GGA-PBE predicts that V4C3Si in P63/mmc (remark: doubtful: it includes the strain energy of another functional's geometry) has a ΔH_f of -0.6 eV/atom. SevenNet-l3i5 (machine-learned potential) predicts that HfO2 in C2/m has a volume per atom of 15 Å^3/atom. Measurements on HfO2 (P21/c) find a volume of 11.53 Å³/atom (diffraction). SCAN gives MgNa2GeO4 in Pmm2 a computed E_g (direct) of 0.662 eV. DFT-LDA predicts that ordered CoGe0.25Si0.75 in R3 (ε_[0001] = +0.5%, uniaxial) has a volume per atom of 11 Å^3/atom. r²SCAN gives Co6MgGe6 in P6/mmm (ε_biax = +3% in the (0001) plane) a computed band gap E_g of 0.0 eV. GGA-PBE gives marcasite-type RuSb2 in Pnnm a volume per atom of 22 Å^3/atom. As measured, it has a volume of 21.05 Å³/atom (diffraction). PET-OMAD-S+D3(BJ) (machine-learned potential) predicts that SnZrPb2O6 in Fmm2 has a volume per atom of 14 Å^3/atom. GGA-PBEsol gives SiC in P63/mmc (ε_[11-20] = -1%, uniaxial) a computed band gap E_g of 0.0 eV. Experiment gives unstrained SiC (6H, P63mc) a band gap of 3.0 eV (300 K).